First-principles data

According to GFN1-xTB (tight binding), W₃TaS₂Se₆ (Pm, no. 6) has a V/N of 18.0 Å³ per atom.
At the DFT-PBEsol level, LaZn2 (Imma) (+1.6% biaxial strain in the (001) plane, other dimensions held) shows a D(E) averaged from about 0.2 eV below to about 0.2 eV above E_F of 0.820 states/eV per atom, an E_strain of 4.291 meV/atom and a mean in-plane stress σ_∥ (positive = tensile) of 2.207 GPa.
According to DFT-PBE, Li₂TaNbO₆ (P4/m, no. 83) has a directionally averaged hole effective mass (harmonic mean) of 1.737 mₑ.
At the DFT (LDA) level, BaSnTi2O6 (Pmm2) (remark: doubtful: it includes the strain energy of another functional's geometry) shows a formation energy of -3.05 eV per atom.
At the DFT-r2SCAN level, Y₂ZrSiO₇ (Cm, no. 8) shows a mass density of 4.226 g/cc, an average nearest-neighbor distance of 1.855 Å, an a of 6.843 Å, a cell parameter along the b axis of 9.218 Å, a length of lattice vector c of 5.193 Å and a β (conventional cell) of 101.1 deg.
According to MACE-MPA-0+D3(BJ) (machine-learned potential), In₃GaSe₂S₂ (P3m1, no. 156) (remark: without LO-TO splitting) has a top zone-centre optical mode of 283 cm^-1.
At the DFT-HSE06 level, barium iron niobate (Fm3̄m, no. 225) shows a magnetic moment per atom of 0.50 μB per atom.
According to DFT-PBEsol, a sheet of SnSSe (+0.8% biaxial strain in its plane) has an average nearest-neighbor distance of 2.631 Å, a geometric thickness (center to center of the outermost atoms) of 3.040 Å, a shortest S nearest-neighbour distance of 2.602 Å and a maximum distance from S to its first-shell neighbors of 2.602 Å.
According to DFT (LDA), a 2D form of TaSnS₄ (+1.5% in-plane uniaxial strain perpendicular to the shortest lattice vector, other dimensions fixed) has a theoretical electronic band gap of 0.00 eV.
According to DFT-r2SCAN, alpha-Sr₂VO₄ has a V/N of 13.1 Å³ per atom. Measurements on Sr2VO4 (I4/mmm) find a volume of 13.22 Å³/atom (diffraction).
At the r2SCAN+rVV10 level, lithium niobate-type TiFeO₃ (constrained to the ScFeO₃ lattice) shows a magnetic moment per atom of 0.80 μB per atom.
According to DFT-PBE, AuIn (Cmmm) (at 1.5 GPa) has a maximum distance from Au to its first-shell neighbors of 3.042 Å and a volumetric strain of -3.913 %.
At the MS2 level, cubic hafnium oxide shows an effective mass of electrons of 0.82 mₑ.
At the optB88-vdW level, VSeTe (P-3m1) (remark: doubtful: it includes the strain energy of another functional's geometry) shows a formation energy of -0.49 eV per atom.
At the DFT-PBEsol level, Mn2PtNi5 (Pmmm) (+2% uniaxial strain along [100], other dimensions held) shows a magnetic moment per atom of 1.18 μB per atom.
According to DFT-PBEsol, ordered Ge₀.₂₅Si₀.₇₅O₂ (Immm, no. 71) has an a of 5.463 Å, a cell parameter along the b axis of 5.991 Å, a length of lattice vector c of 6.040 Å, a mass density of 4.786 g/cc, an average nearest-neighbor distance of 1.778 Å and a shortest Si nearest-neighbour distance of 1.762 Å.